Computed values

PtCu6 (space group R-3m, no. 166), neutral platinum-on-copper antisite defect (Pt_Cu) (site 2 of 3), periodic cell with 28 atoms; r2SCAN+SOC; density of states within about 0.4 eV of the Fermi level: 0.311 states/eV per atom
Yb2MnSe4 (space group I41/amd, no. 141); HSE06 hybrid DFT (remark: 4f moments left out); largest spin moment on one atom: 4.419 μB
ordered Hf0.5Zr0.5NbSn (1 0 0) surface (space group I4mm, no. 107), thickness t = 4.0 Å; SOGGA; work function: 4.02 eV
Ba3CaRu2O9 (space group P63/mmc), neutral Ca interstitial, 30-atom cell, from the pure elements; HSE06 hybrid DFT (remark: not the ground state; doubtful: it includes the strain energy of another functional's geometry); formation energy: -1.12 eV
Cd6STe5 (space group P3m1, no. 156), aluminum incorporated on the cadmium sublattice (Al_Cd) (site 4 of 6), sublattice concentration 1/18; DFT (PBEsol); substitution energy: 0.77 eV
Pb3SSe2 (space group C2/c); SevenNet-l3i5 (machine-learned potential); bulk modulus: 48 GPa
anti-bixbyite magnesium nitride, molybdenum incorporated on the magnesium sublattice (Mo_Mg), sublattice concentration 1/24; r2SCAN meta-GGA; calculated widest gap near the Fermi level: 1.000 eV; calculated gap between filled and empty levels: 0.160 eV [experiment: undoped Mg3N2 (Ia-3): band gap 2.8 eV]
Mo2IrRh (space group Pmm2, no. 25), neutral missing rhodium atom (v_Rh), periodic cell with 32 atoms; r2SCAN meta-GGA; mean outward shift of the defect site's first shell of neighbours: -0.018 Å; largest shift of a host atom: 0.047 Å
ordered Al0.6In0.4P0.6Sb0.4 (space group Imm2, no. 44); PBEsol+D3(BJ) (remark: doubtful: it includes the strain energy of another functional's geometry); energy of mixing from In5P3Sb2 and Al5P3Sb2 in the Imm2 structure: 4.855 meV/atom
PdSe6I2 (space group P-1, no. 2), atomically thin sheet, layer count 4; HSE03; calculated band gap: 1.54 eV
hexagonal perovskite Ba5Nb4O15, tantalum incorporated on the niobium sublattice (Ta_Nb) (3-fold site), sublattice concentration 1/4; DFT (PBEsol); calculated widest gap near the Fermi level: 2.657 eV; calculated gap between filled and empty levels: 2.657 eV [experiment: undoped Ba5Nb4O15 (layered perovskite, P-3m1): band gap 3.85 eV]
Pb5Se2Te3 (space group Fmmm), In substituting for Pb (next to 5 Se and 1 Te), 1 in 15; r2SCAN meta-GGA; substitution energy: 0.61 eV
ordered In0.375Ga0.625Se0.75S0.25 (space group Pm, no. 6), zinc incorporated on the gallium sublattice (Zn_Ga) (site 4 of 5), sublattice concentration 1/10; rVV10; substitution energy: 0.39 eV
ZnHg2BiI3 (space group Pm, no. 6); r2SCAN meta-GGA; mean distance from Hg to its 2 nearest neighbours: 2.823 Å; mean distance from Zn to its 2 nearest neighbours: 2.609 Å
UNI (space group P4/nmm, no. 129), atomically thin sheet, 1 monolayer; rVV10 (remark: doubtful); work function: 4.46 eV
YAgSe2 (1 0 0) surface (space group P-421m, no. 113), thickness t = 9.9 Å; r2SCAN meta-GGA; electron affinity: 4.37 eV
LaScZn4 (space group F-43m), neutral Sc-on-La antisite, 24-atom cell, from the pure elements; DFT (PBEsol); formation energy: -0.05 eV
C15 TiCo2 (space group Fd-3m, no. 227), yttrium incorporated on the titanium sublattice (Y_Ti), sublattice concentration 1/8; HSE06 hybrid DFT (remark: doubtful: it includes the strain energy of another functional's geometry); substitution energy: 0.68 eV
Mg6CdZnS8 (space group P4/mmm), Bi substituting for S (next to 6 Mg), 1 in 16; MACE-MPA-0 (machine-learned potential); substitution energy: 4.03 eV
Bi2MnNiO6 (space group P21/c); DFT (PBEsol); largest spin moment on one atom: 2.626 μB
MnRh6Al5 (0 1 0) surface (space group Cmmm, no. 65), thickness t = 18.9 Å; MACE-MPA-0 (machine-learned potential); surface energy: 1.96 J/m2
Sr3Pt (space group P312), Y substituting for Sr, 1 in 18; r2SCAN+SOC; density of states within about 0.4 eV of the Fermi level: 0.661 states/eV per atom
NbAuAl (space group P-6m2, no. 187); HSE12s; calculated band gap: 0.00 eV
HfCu8In3 (space group P3m1, no. 156); r2SCAN meta-GGA; lattice constant a: 4.963 Å; lattice constant c: 8.187 Å
Sc3GeTe2 (space group C2/c, no. 15), silicon incorporated on the germanium sublattice (Si_Ge), sublattice concentration 1/6; r2SCAN+rVV10; density of states within about 0.4 eV of the Fermi level: 0.381 states/eV per atom
EuHfS3 (0 0 1) surface (space group Pnma, no. 62), thickness t = 12.9 Å; r2SCAN meta-GGA; ionization potential: 4.20 eV
Mg6CrNiO8 (space group P4/mmm), neutral Mg vacancy (site 2 of 3), 32-atom cell, from the pure elements; r2SCAN+rVV10; formation energy: 2.55 eV
Sc2IrPt3 (space group R-3m); DFT (PBEsol); elastic constant C33: 359.8 GPa; elastic constant C44: 80.12 GPa; highest zone-centre vibration of the computed cell: 268.9 cm⁻¹; Poisson's ratio (Hill average): 0.310; longitudinal speed of sound in a polycrystal: 4.830 km/s; transverse speed of sound in a polycrystal: 2.535 km/s
BaVS2O8 (space group R-3, no. 148), neutral missing sulfur atom (Va_S), periodic cell with 36 atoms; r2SCAN+D3(BJ); net spin moment of the cell: 3 μB; largest spin moment on one atom: 0.803 μB
AuAg4, (001)-cut slab, thickness ≈ 10 Å, indexed as {100} in the underlying cubic cell, Pd substituted for the outermost Ag; HSE06 hybrid DFT; calculated band gap: 0.00 eV
RbRuCl6 (space group R-3m, no. 166), bromine incorporated on the chlorine sublattice (Br_Cl), sublattice concentration 1/24; AM05; net spin moment of the cell: 0.000 μB; largest spin moment on one atom: 1.799 μB
ScPdGa (space group P-6m2, no. 187), neutral missing scandium atom (v_Sc), periodic cell with 36 atoms; HISS; density of states within about 0.4 eV of the Fermi level: 0.416 states/eV per atom